Task: estimate the rev-vdW-DF2 result for Sn₂Te₅ (space group C2/m, No. 12).
Answer: magnetic moment 0.0 μB per atom

Q: What does r²SCAN give for Ga₂Mg (space group P6₃/mmc, No. 194)?
A: The magnetic moment is 0.0 μB per atom.

Q: What does r²SCAN give for CaV2O6 (space group C2/m)?
A: The magnetic moment is 0.0 μB per atom.

Q: What does r2SCAN+rVV10 give for InTeS (space group Pc, No. 7)?
A: The magnetic moment is 0.0 μB per atom.

Q: What does r²SCAN give for V8Ga (space group I4/mmm)?
A: The magnetic moment is 0.0 μB per atom.

Q: What does r²SCAN give for GaY₃Te₂ (space group C2/m, No. 12)?
A: The magnetic moment is 0.0 μB per atom.

Task: estimate the r2SCAN+rVV10 result for PdCaSb (space group Pnma, No. 62).
Answer: magnetic moment 0.0 μB per atom

Task: estimate the r2SCAN+rVV10 result for CdAg₂Br₄ (space group I4̄2m, No. 121).
Answer: magnetic moment 0.0 μB per atom

Q: What does r2SCAN+rVV10 give for tetragonal AIS?
A: The magnetic moment is 0.0 μB per atom.

Task: estimate the r²SCAN result for MgCr2B2 (space group I4/mmm).
Answer: magnetic moment 0.0 μB per atom

Task: estimate the r²SCAN result for Cu₅K₂Te₅ (space group Cmcm, No. 63).
Answer: magnetic moment 0.0 μB per atom

Task: estimate the r²SCAN result for CaBa₂Si₄B₂O₁₄ (space group I4̄2m, No. 121).
Answer: magnetic moment 0.0 μB per atom

Task: estimate the r2SCAN+U result for Fe4Ti2O9 (space group Cc).
Answer: magnetic moment 0.0 μB per atom

Task: estimate the GGA-PBEsol result for Sn₃NiBa (space group I4mm, No. 107).
Answer: magnetic moment 0.0 μB per atom

Q: What does r²SCAN give for ordered Cd₀.₅Zn₀.₅SiAs₂ (space group I4̄, No. 82)?
A: The magnetic moment is 0.0 μB per atom.

Task: estimate the r²SCAN result for MnGd₃O₇ (space group Cmcm, No. 63).
Answer: magnetic moment 2.1 μB per atom

Task: estimate the r²SCAN result for Ta₆BaO₁₆ (space group Amm2, No. 38).
Answer: magnetic moment 0.0 μB per atom

Task: estimate the r²SCAN result for Ru₃MnSi₈ (space group P4/mmm, No. 123).
Answer: magnetic moment 0.0 μB per atom

Q: What does r²SCAN give for Sc₅Si₂Te₂ (space group Cmce, No. 64)?
A: The magnetic moment is 0.2 μB per atom.

Task: estimate the r²SCAN result for NaGeSbO₅ (space group C2/c, No. 15).
Answer: magnetic moment 0.0 μB per atom

Q: What does r²SCAN give for Ti₅Ga₂N₃ (space group R3̄m, No. 166)?
A: The magnetic moment is 0.0 μB per atom.

Q: What does HSE give for Co₂Sr₃O₆ (space group R3̄c, No. 167) (remark: the magnetic order is undecided)?
A: The magnetic moment is 0.0 μB per atom.
In experiments on Co2Sr3O6 (R-3c), the saturation moment per atom is 0.4091 μB (powder, in a saturating field, SQUID magnetometry).

Q: What does r2SCAN+U give for Cr₃FeMn₂O₈ (space group R3̄m, No. 166)?
A: The magnetic moment is 0.0 μB per atom.
Experimentally, MnFe0.5Cr1.5O4 (alloy, Fd-3m) has a saturation moment per atom of 0.11 μB.

Task: estimate the r²SCAN result for strontium bromide (space group Pnma, No. 62).
Answer: magnetic moment 0.0 μB per atom